{"compound": "α-strontium disilicide", "system": "+2.25% biaxial strain parallel to (001)", "expt.": "unstrained SrSi2 (P4332): volume 23.04 Å³/atom (diffraction)", "method": "DFT (PBE)", "average volume per atom [Å³ per atom]": 23.9}
{"compound": "γ-TiCu", "space_group": "P4/nmm", "method": "r2SCAN meta-GGA", "remark": "doubtful: it includes the strain energy of another functional's geometry", "E − E(CuPt-type) [meV atom⁻¹]": -295.3}
{"compound": "AuSb2GaTe5", "space_group": "P-3m1", "system": "0% unlike-species pairs, P-3m1 ordering", "method": "PET-OMat-S (machine-learned potential)", "remark": "doubtful: it includes the strain energy of another functional's geometry", "total energy with respect to the P3m1-ordered phase [meV atom⁻¹]": 0.921}
{"compound": "δ′-niobium nitride", "method": "DFT (PBE)", "lowest optical-branch frequency at the BZ center (negative for an imaginary mode) [cm^-1]": 166.2}
{"compound": "elpasolite CLYC", "space_group": "Fm-3m", "system": "at 1.5 gigapascals", "expt.": "Cs2LiYCl6 (Fm-3m) at ambient pressure: volume 28.82 Å³/atom (diffraction)", "method": "r2SCAN+SOC", "average volume per atom [Å³ per atom]": 27.3}
{"compound": "LiGaSTe", "space_group": "Pm", "method": "PET-OMat-S (machine-learned potential)", "remark": "doubtful: the cell's symmetry or starting geometry may have kept it from a lower structure; without LO-TO splitting", "highest optical phonon frequency at Γ [cm^-1]": 491}
{"compound": "GeSi3O8", "space_group": "P3", "method": "HSE06@PBE", "computed lowest direct band-gap energy E_dir [eV]": 6.687}
{"compound": "In3AlO6", "space_group": "R3", "method": "DFT-LDA", "average volume per atom [Å³ per atom]": 11.3}
{"compound": "GaNbO4", "space_group": "P2/m", "method": "MACE-MPA-0 (machine-learned potential)", "remark": "doubtful: it includes the strain energy of another functional's geometry", "E_f [eV per atom]": -2.16}
{"compound": "HfTaNbC3", "space_group": "P3m1", "method": "DFT (PBE)", "average volume per atom [Å³ per atom]": 11.6}
{"compound": "Mg2TiSiO6", "space_group": "R3", "method": "r2SCAN+rVV10", "electron band mass [mₑ]": 2.45}
{"compound": "MoReSe3Te", "space_group": "P3m1", "system": "at 6 gigapascals", "method": "rev-vdW-DF2", "average volume per atom [Å³ per atom]": 19.6}
{"compound": "InGaAl4N6", "space_group": "P3m1", "system": "+0.8% biaxial strain in the (11-20) plane", "method": "DFT (PBEsol)", "a-axis length [Å]": 3.201, "unit-cell parameter c [Å]": 15.69, "volumetric mass density [g/cm3]": 4.522, "mean distance to the closest neighbouring atom [Å]": 1.922, "shortest Al nearest-neighbour distance [Å]": 1.883, "maximum distance from Al to its first-shell neighbors [Å]": 1.938}
{"compound": "Sn3C2Ge", "space_group": "Imm2", "method": "PBE+D3", "E_f [eV per atom]": 0.79}
{"compound": "GeSi2N4", "space_group": "P21/m", "method": "PET-OMat-S (machine-learned potential)", "average volume per atom [Å³ per atom]": 11.3}
{"compound": "CsCl-type rhodium aluminide", "method": "r2SCAN meta-GGA", "bulk elastic modulus [GPa]": 215}
{"compound": "InAl2Sb2As", "space_group": "P3m1", "method": "r2SCAN meta-GGA", "remark": "doubtful: the gap is so narrow that the bands may be crossed or inverted", "computed Eg [eV]": 0.08}
{"compound": "vanadium nitride", "space_group": "Fm-3m", "system": "cell parameters taken from NbN", "method": "DFT (PBE)", "D(E) averaged from about 0.2 eV below to about 0.2 eV above EF [states/eV per atom]": 1.306, "⟨vF⟩ [10⁵ m/s]": 2.677, "DOS spin polarization near EF [%]": 56.75, "largest local magnetic moment (spin contribution) [μB]": 1.089}
{"compound": "PdNi3", "space_group": "Cmmm", "method": "LAK", "remark": "doubtful: it includes the strain energy of another functional's geometry", "E_f [eV per atom]": 0.07}
{"compound": "BaSnZr2O6", "space_group": "Pmm2", "method": "r2SCAN0", "computed Eg [eV]": 5.04}
{"compound": "CoNiGeSi", "space_group": "Pmc21", "system": "uniaxially strained by -1.5% along [100]", "method": "rev-vdW-DF2", "D(E) averaged from about 0.2 eV below to about 0.2 eV above EF [states/eV per atom]": 0.348}
{"compound": "Al8P5As3", "space_group": "Pm", "system": "cell parameters taken from Ga8P5As3", "method": "PBE+D3(BJ)", "directionally averaged hole effective mass (harmonic mean) [mₑ]": 0.368}
{"compound": "pyrophanite (manganese titanate)", "space_group": "R-3", "expt.": "ordered moment 4.55 μB (powder, for Mn, 4.2 K, neutron diffraction)", "method": "PBEsol+U", "largest local magnetic moment (spin contribution) [μB]": 4.580}
{"compound": "Ga4PAs3", "space_group": "Pc", "system": "+2% biaxial strain parallel to (010)", "expt.": "Ga4PAs3 (alloy, F-43m): band gap 1.72 eV (film, photoluminescence)", "method": "r2SCAN meta-GGA", "computed Eg [eV]": 0.94}